First-principles data

With PBE+U, we obtain for double perovskite Mn2CrSbO6 a largest on-site spin moment of 4.620 μB. In the lab, Mn2CrSbO6 (P21/c) shows an ordered moment of 4.8 μB (for Mn, 2 K, neutron powder diffraction).
With PBEsol, we obtain for In3AsSb2 [Imm2, no. 44] (+2.25% biaxial strain in the (001) plane, other dimensions held) (remark: without LO-TO splitting) a highest optical phonon frequency at Γ of 194 cm-1.
With PET-OMat-S (machine-learned potential), we obtain for B2 LuAu [Pm-3m] (-1% biaxial strain in the (111) plane) an E(ε) − E(0) of 2.035 meV/atom and an average in-plane stress (σ_xx + σ_yy)/2 (tensile > 0) of -1.501 GPa.
With PET-MAD-S 1.6 (machine-learned potential), we obtain for GaAl5P6 [P31m, no. 157] a heat of formation of -0.69 eV per atom.
Calculations on NbHfCN [R3m, no. 160] (+1.5% uniaxial strain along [1-100]) with PBE yield an atomic volume of 11.7 Å³ per atom.
With PBE+U, we obtain for Ni4TiGeO8 [F-43m] a magnetic moment per atom of 0.00 μB/atom.
With PBEsol, we obtain for CuLaOS [P4/nmm, no. 129] (-3% uniaxial strain along [110]) (remark: without LO-TO splitting) a highest optical phonon frequency at Γ of 499 cm-1.
Calculations on SnHfMg4Si2N8 [P1, no. 1] with PBE yield an effective mass of electrons of 0.34 m₀.
With PBEsol, we obtain for Mo5B2Si [I4/mcm] an atomic volume of 12.4 Å³ per atom. When it is measured, the volume is 12.47 Å³/atom (diffraction).
With PBEsol, we obtain for Zn2STe [P3m1, no. 156] (remark: without LO-TO splitting) a highest optical phonon frequency at Γ of 299 cm-1.
Calculations on a sheet of SnS2 with PBE yield a computed band gap E_g of 1.57 eV.
With r2SCAN, we obtain for GaBAs2 [P-4m2] a lowest Γ-point phonon frequency excluding acoustic modes (imaginary reported as negative) of 124.0 cm-1.